Calculations on Al4AsGa4P7 (P3m1, trigonal) (+1% uniaxial strain along [0001], other dimensions held) with PBE+D3(BJ) yield a hole conductivity effective mass (directional harmonic mean) of 0.285 m₀.

Experimentally, BiAsO4 (rooseveltite, monazite type, P21/c) has a density of 6.86 g/cm³. Calculations on bismuth arsenate (Cmmm, orthorhombic) with DFT-PBE yield a ρ of 7.247 g cm⁻³, a lattice parameter a of 7.018 Å, a b of 7.264 Å, a length of lattice vector c of 3.127 Å and an average distance from the As site to its 6 nearest neighbors of 1.929 Å.

With DFT-PBEsol, we obtain for Mn3Sn (I4/mmm, tetragonal) (+3.6% biaxial strain in the (001) plane) a magnetization M of 0.2 μB/atom.

Calculations on MnO4PbPt (Pbam, orthorhombic) with DFT-r2SCAN yield a magnetization M of 0.0 μB/atom.

Measurements on Rh (Fm-3m) find a C44 of 184 GPa (single crystal). Calculations on rhodium metal with DFT-PBE yield a c44 of 187.1 GPa.

Calculations on Nb3Au (Pm-3n) with optB88-vdW yield a near-Fermi-level density of states (DOS, window half-width ≈ 0.2 eV) of 1.404 states/eV per atom.

With vdW-DF-C09, we obtain for BaPPt (P2_13, cubic) (+1.5% uniaxial strain along [111]) a near-Fermi-level density of states (DOS, window half-width ≈ 0.4 eV) of 0.400 states/eV per atom.

With MACE-MPA-0 (machine-learned potential), we obtain for barium zirconium sulfide (P6_3/mmc, hexagonal) a lowest q = 0 optical phonon frequency ν_opt (minus sign if imaginary) of -68.85 cm⁻¹.

In the lab, unstrained NbS2 (2H, P63/mmc) shows a band gap of 0 eV (a metal, no gap). With PBE+D3(BJ), we obtain for niobium disulfide (P-3m1, trigonal) (+3% biaxial strain in the (0001) plane) a calculated E_gap of 0.0 eV.

Calculations on RbC8 (Fddd) (-1.2% uniaxial strain along [010]) with PET-OMAD-S (machine-learned potential) yield a volume of 13 A^3/atom.

With DFT (LDA), we obtain for Ge2S5Sc2 (P-3m1, trigonal) a CBM effective mass of 0.36 m₀.

Calculations on BaHfO6SnZr (I-4, tetragonal) with mBJ (remark: doubtful) yield a hole conductivity effective mass (directional harmonic mean) of 1.178 m₀.

Calculations on rock salt molybdenum mononitride (on the lattice of TiN) with PET-OMAD-S (machine-learned potential) yield a c11 of 823.3 GPa, a c12 of 288.8 GPa and a c44 of -16.68 GPa.

Calculations on PtRh (R-3m, rhombohedral) (-0.8% biaxial strain in the (0001) plane) with PET-MAD-S 1.6 (machine-learned potential) (remark: without LO-TO splitting) yield a maximum zone-center phonon frequency (no LO-TO splitting) of 229 cm⁻¹.

Calculations on HfNbO8Ti2 (Cm, monoclinic) (+1.6% biaxial strain in the (100) plane) with DFT-PBEsol yield a lattice parameter a of 12.26 Å, a b of 3.965 Å, a length of lattice vector c of 6.782 Å, a ρ of 5.244 g cm⁻³, a mean distance to the closest neighbouring atom of 1.916 Å and a minimum first-shell distance around Hf of 1.994 Å.

Calculations on SiSbI (P3m1) with DFT (LDA) yield a calculated E_gap of 0.0 eV.

Calculations on Bi2Te6W (R-3, rhombohedral) (at 1.5 GPa) with LAK yield a near-Fermi-level density of states (DOS, window half-width ≈ 0.2 eV) of 0.479 states/eV per atom.

With DFT-PBE, we obtain for CoFe2Pd (P4/mmm, tetragonal) (-0.5% biaxial strain in the (001) plane) a calculated E_gap of 0.0 eV.

Calculations on beryllium sulfate (I-4, tetragonal) with GLLB-SC yield a calculated minimum direct energy gap of 11.39 eV.

Calculations on rock salt vanadium monohydride (Fm-3m, cubic) with DFT-PBE yield a volume of 8 A^3/atom.

Experimentally, GaN (P63mc) has a formation enthalpy of -130 kJ/mol (a quantity whose measured values have been debated). Calculations on gallium nitride (P6_3/mmc, hexagonal) with DFT-PBE yield a formation enthalpy of 0.1 eV per atom.

With DFT-PBEsol, we obtain for Al3LuO6 (R3, rhombohedral) a CBM effective mass of 0.39 m₀.

When unstrained Pt (Fm-3m) is measured, the volume is 15.09 Å³/atom (diffraction). With DFT-r2SCAN, we obtain for platinum (-1.5% biaxial strain in the (001) plane) a volume of 15 A^3/atom.

With DFT-PBE, we obtain for Sc2InN3 (Immm) a formation enthalpy of -1.1 eV per atom.